Task: estimate the DFT (PBEsol) result for Br substituting for Se (3-fold site) in Mo6TlSe8 (R-3) (1 in 16).
Answer: substitution energy -0.3 eV

Task: estimate the r2SCAN meta-GGA result for Sr at the Eu position (Sr_{Eu}) in EuB6 (Pm-3m) (site fraction 1/4) (remark: doubtful: it includes the strain energy of another functional's geometry).
Answer: substitution energy 0.2 eV

Q: What does r2SCAN meta-GGA give for AgCrSe2 (R3m)?
A: The unit cell dimension a is 3.728 angstrom and the c-axis length is 21.09 angstrom.
Experimentally, it has a = 3.682, c = 21.233 Å (hexagonal delafossite-type, polar R3m, 300 K, hexagonal setting, powder X-ray diffraction).

Task: estimate the HSE06@PBE result for a (11-20)-oriented surface of PbCdSSe (R3m) (t_film = 4.1 Å).
Answer: ionization potential (IP) 5.7 eV

Task: estimate the GFN1-xTB (tight binding) result for Zr at the Ti position (Zr_{Ti}) in α-Ti2O3 (with 25% zirconium).
Answer: near-Fermi-level density of states (DOS, window half-width ≈ 0.4 eV) 1.361 states/eV per atom

Q: What does DFT (PBEsol) give for a neutral Sr interstitial in Ba2SrSi6 (P-1) (36-atom cell)?
A: The near-Fermi-level density of states (DOS, window half-width ≈ 0.4 eV) is 0.389 states/eV per atom.

Task: estimate the PBE+SOC result for a (100)-oriented surface of tetragonal HfH2 (t_film = 6.9 Å).
Answer: theoretical band gap 0.0 eV

Q: What does revPBE give for a (100)-oriented surface of ordered Sc0.8In0.2N (C2/m) (t_film = 13.8 Å) (remark: doubtful: it includes the strain energy of another functional's geometry)?
A: The γ_surf is 3.1 J m⁻².